Simulation summary

| Crystal | Symmetry | Case | Functional | Remark | Total magnetic moment per atom [μ_B/atom] | experiment |
|---|---|---|---|---|---|---|
| cubic Ti₂MnOs intermetallic | Fm3̄m | P = 6 GPa | revPBE | - | 0.10 | - |
| Heusler Co2MnGa | Fm-3m | at 8 GPa | DFT-PBE | - | 1.02 | Co2MnGa (L21, Fm-3m) at ambient pressure: saturation moment per atom = 1.01 μB (spontaneous magnetisation at 4.2 or 5 K) |
| tetragonal perovskite monostrontium ruthenate | I4/mcm | - | DFT-PBE | - | 0.36 | SrRuO3 (orthorhombic perovskite, Pnma): saturation moment per atom = 0.32 μB (single crystal, magnetization) |
| L12 Pt₃Fe | Pm3̄m | - | DFT-PBE | not the ground state | 1.04 | Pt3Fe (disordered, Fm-3m): saturation moment per atom = 1 μB (disordered by plastic deformation, 24.9 at.% Fe) |